Simulation summary

crystal & space group & system & experiment & method & cell volume per atom [Å3/atom] \\
\hline
BaCaTi$_{2}$O$_{6}$ & P4/mmm & uniaxial strain ∥ [110]: +1% & - & PET-OMAD-S (machine-learned potential) & 12.0 \\
Ni2In-type Co$_{2}$Ge & - & - & - & rev-vdW-DF2 & 11.5 \\
CoCu & P$\bar{6}$m2 & biaxially strained by +0.75% in the (10$\bar{1}$0) plane & - & MEAM (force field) & 11.7 \\
MoNi & P4/mmm & - & - & r2SCAN+rVV10 & 12.9 \\
ZrTiSiGe & Pmmm & uniaxial strain ∥ [001]: +3% & - & PET-MAD-S 1.6 (machine-learned potential) & 17.3 \\
MnRhPdSn & F$\bar{4}$3m & under 15 GPa pressure & - & DFT (PBEsol) & 14.3 \\
ordered AlP$_{0.5}$As$_{0.5}$ & R3m & - & - & r2SCAN+D4 & 21.4 \\
beta′-MgAg & - & under 4 GPa pressure & MgAg (Pm-3m) at ambient pressure: volume 18.00 Å³/atom (diffraction) & SCAN & 16.7 \\